## hexagonal Cu2Al in P6122
r2SCAN results
mean atomic volume: 12.3 A^3/atom

## orthorhombic NiCu3 in Cmmm
r2SCAN results
mean atomic volume: 11.2 A^3/atom

## monoclinic Mg2NbN3 in C2/m
r2SCAN results
mean atomic volume: 10.4 A^3/atom

## tetragonal MoBe2 in I4/mmm
r2SCAN results
mean atomic volume: 10.7 A^3/atom

## monoclinic NaAgNi2V2O8 in P21/m
r2SCAN+rVV10 results
mean atomic volume: 12.4 A^3/atom

## orthorhombic LaScPd in Amm2, no spin
r2SCAN results
mean atomic volume: 25.0 A^3/atom

## orthorhombic Bi2OS2 in Pnma
r2SCAN+D4 results
mean atomic volume: 23.8 A^3/atom

## β-MgMoO4 in C2/m
r2SCANh results
mean atomic volume: 13.3 A^3/atom
experimental value: volume 13.23 Å³/atom (293 K, diffraction)

## ScHfW3C5 in Pmn21
r2SCAN results
mean atomic volume: 11.0 A^3/atom

## KNa2Th2Mg4P4N2Cl in I4/mmm
r2SCAN+rVV10 results
mean atomic volume: 21.0 A^3/atom

## orthorhombic Sc9Ge11 in Pmmn
r2SCAN results
mean atomic volume: 19.0 A^3/atom

## beta-Li3PO4 in Pmn21
r2SCAN results
mean atomic volume: 9.6 A^3/atom
experimental value: volume 9.72 Å³/atom (diffraction)

## trigonal KSc6Hf2N9 in P-3m1
r2SCAN results
mean atomic volume: 12.2 A^3/atom

## orthorhombic CuAlSeS in I212121
HSE06 results
mean atomic volume: 20.2 A^3/atom

## Li2BaTa2O7 in I4/mmm
r2SCAN results
mean atomic volume: 12.0 A^3/atom

## tetragonal Be2Si3CN4 in P-4m2
HSE06 results
mean atomic volume: 8.6 A^3/atom

## triclinic CaSn3O7 in P-1
HSEsol results
mean atomic volume: 11.7 A^3/atom

## hexagonal W3ZnC2N2 in P63/mmc
r2SCAN results
mean atomic volume: 10.1 A^3/atom

## orthorhombic Y2Si3 in Cmcm
r2SCAN results
mean atomic volume: 20.0 A^3/atom

## PON in I212121
r2SCAN results
mean atomic volume: 12.4 A^3/atom

## rhombohedral Ba3Pt2 in R-3
r2SCAN+rVV10 results
mean atomic volume: 33.0 A^3/atom

## hexagonal CsY2Au6 in P6/mmm
r2SCAN results
mean atomic volume: 25.9 A^3/atom

## monoclinic Ti5O in C2/c
r2SCAN results
mean atomic volume: 14.9 A^3/atom

## orthorhombic Pd3AsSe2S3 in P212121
r2SCAN results
mean atomic volume: 19.4 A^3/atom

## monoclinic BaRh2Sb2 in C2/c
r2SCAN+rVV10 results
mean atomic volume: 24.6 A^3/atom

## rhombohedral B2O3 in R-3c
r2SCAN results
mean atomic volume: 10.2 A^3/atom
experimental value: B2O3 (P3121): volume 9.05 Å³/atom (diffraction)

## hexagonal LuAl23B48 in P6/mmm
r2SCAN results
mean atomic volume: 8.6 A^3/atom

## rock-salt ScP in Fm-3m
r2SCAN+rVV10 results
mean atomic volume: 18.7 A^3/atom
experimental value: volume 18.74 Å³/atom (diffraction)

## trigonal Sr3Ca3Mn5TiO18 in P3
r2SCAN+U results
mean atomic volume: 10.8 A^3/atom

## Bi16HgZr15O56 in P1
r2SCAN results
mean atomic volume: 14.9 A^3/atom

## monoclinic NaLi6Pb8Cl24 in C2
HSEsol results
mean atomic volume: 27.4 A^3/atom

## chalcopyrite In0.5Ga0.5Sb
HSE06 results
mean atomic volume: 31.8 A^3/atom